Calculated properties

## Pb2HfTiO6 (Pmm2, No. 25)
SevenNet-l3i5 (machine-learned potential) results
frequency of the lowest Γ-point optical mode (negative values denote imaginary frequencies): -70.60 cm^-1

## HfTiTaN3 (P-3m1, No. 164), P-3m1 atomic arrangement with 0% mixed pairs
optB88-vdW results
N(E) within ~0.4 eV of EF: 0.381 states/eV per atom

## WReS3Te (P3m1, No. 156)
PBE+D3(BJ) results
magnetic moment: 0.04 μB per atom

## ZnSn5Se6 (Cmm2)
rVV10 results
N(E) within ~0.4 eV of EF: 0.212 states/eV per atom

## SrSbP (P4/nmm, No. 129), +0.8% biaxial strain parallel to (001)
DFT (PBEsol) results
remark: doubtful: the k-mesh, or the interpolation on it, may be too coarse
N(E) within ~0.2 eV of EF: 0.097 states/eV per atom

## HfMo2N3 (P63/mmc, No. 194), +1% biaxial strain parallel to (11-20)
DFT (PBE) results
calculated bandgap energy: 0.00 eV

## Hf6NbC4N3 (R3m, No. 160), +2% biaxial strain in (11-20), no Poisson relaxation
r2SCAN meta-GGA results
N(E) within ~0.4 eV of EF: 0.208 states/eV per atom
strain energy: 18.42 meV per atom
direction-averaged in-plane stress σip (positive for tension): 11.72 GPa

## Pb2BiTaO6 (Pmm2, No. 25)
rev-vdW-DF2 results
E_form: -1.85 eV atom⁻¹

## PtSTe (P-6m2, No. 187)
DFT (PBE) results
N(E) within ~0.2 eV of EF: 0.560 states/eV per atom

## β-silver orthovanadate
HSE06+D3(BJ) results
calculated bandgap energy: 2.02 eV

## zinc-blende GaAs (F-43m), -2% uniaxial strain along [001]
GFN1-xTB (tight binding) results
remark: without LO-TO splitting
top zone-centre optical mode: 216 cm^-1
lab value: unstrained GaAs (F-43m): highest zone-centre phonon 269.1 cm⁻¹ (polycrystal, 295 K, micro-Raman)

## CdHgS2 (P3m1), +2% uniaxial strain along [0001], other dimensions held
DFT (PBE) results
frequency of the lowest Γ-point optical mode (negative values denote imaginary frequencies): 33.72 cm^-1

## Al6As5Sb (Cm, No. 8)
GFN1-xTB (tight binding) results
cell volume per atom: 22.2 Å^3/atom

## cubic cadmium fluoride
r2SCAN meta-GGA results
remark: without LO-TO splitting
top zone-centre optical mode: 312 cm^-1
lab value: highest zone-centre phonon 315 cm⁻¹ (300 K, Raman scattering)

## cesium hexafluorosilicate (Fm-3m, No. 225), constrained to the Tl2SiF6 lattice
PBE0@PBE results
calculated direct band gap: 11.05 eV

## CdZnSSe (P3m1, No. 156), +1% biaxial strain parallel to (0001)
PET-OMat-S (machine-learned potential) results
cell volume per atom: 25.2 Å^3/atom

## MgNi2In (Fm-3m), on the lattice of MgAg2In
DFT-LDA results
calculated bandgap energy: 0.00 eV

## Si2GeN4 (P21/m)
DFT (PBEsol) results
minimum distance from Ge to its nearest neighbors: 1.818 angstrom
longest Ge bond length in the first coordination shell: 1.852 angstrom

## Lu2ScCd9 (P-3m1)
DFT (PBEsol) results
N(E) within ~0.4 eV of EF: 0.720 states/eV per atom

## wurtzite magnesium telluride, -0.75% biaxial strain parallel to (0001)
optB88-vdW results
frequency of the lowest Γ-point optical mode (negative values denote imaginary frequencies): 47.61 cm^-1

## BaPbHfZrO6 (Pmmm, No. 47)
r2SCAN meta-GGA results
longest Pb bond length in the first coordination shell: 2.948 angstrom

## cubic perovskite cesium tin chloride
vdW-DF-cx results
cell volume per atom: 34.8 Å^3/atom
lab value: volume 33.35 Å³/atom (diffraction)

## Sr2RuSnO6 (I4/m), -1.6% uniaxial strain along [001]
SevenNet-0 (machine-learned potential) results
cell volume per atom: 13.2 Å^3/atom

## Al3V3N8 (P-6), +1.6% uniaxial strain along [1-100]
DFT (PBEsol) results
remark: doubtful
N(E) within ~0.4 eV of EF: 0.166 states/eV per atom

## YCo2Ge2 (I4/mmm, No. 139)
DFT (PBEsol) results
N(E) within ~0.2 eV of EF: 0.640 states/eV per atom
unscreened plasma energy averaged over polarisation directions: 3.852 eV
ab-plane unscreened plasma frequency: 3.223 eV
free-carrier plasma energy in the c direction: 4.871 eV
directionally averaged resistivity–mean free path product: 13.89 10⁻¹⁶ Ω m²
basal-plane ρλ: 17.14 10⁻¹⁶ Ω m²

## InGa2AlS6 (Cm)
PBEsol+D3(BJ) results
remark: doubtful
orientationally averaged effective hole mass (harmonic average): 1.032 m₀

## Na4Cd2CS2 (P4/mmm, No. 123)
PET-OMat-S (machine-learned potential) results
cell volume per atom: 21.5 Å^3/atom

## Nb4AsP3 (Pmm2, No. 25), +1% biaxial strain parallel to (001)
SCAN results
calculated bandgap energy: 0.00 eV

## Zn2FeO6, 2D slab
DFT (PBE) results
N(E) within ~0.2 eV of EF: 0.535 states/eV per atom
largest on-site spin moment: 2.293 μB

## 8H-silicon carbide, +0.75% biaxial strain parallel to (0001)
DFT (PBE) results
orientationally averaged effective hole mass (harmonic average): 0.612 m₀
strain energy: 1.681 meV per atom
direction-averaged in-plane stress σip (positive for tension): 4.196 GPa
lab value: unstrained SiC (6H, P63mc): hole mass 1 m_e (single overall value)

## SnSiO4 (Cmmm), on the lattice of TiSiO4
DFT-LDA results
avg. NN distance rNN: 1.777 angstrom
mean Sn-site bond distance (CN = 6): 1.972 angstrom

## Rb2Au2Zr2PN3 (Fmm2, No. 42)
HSE06@PBE results
calculated bandgap energy: 1.09 eV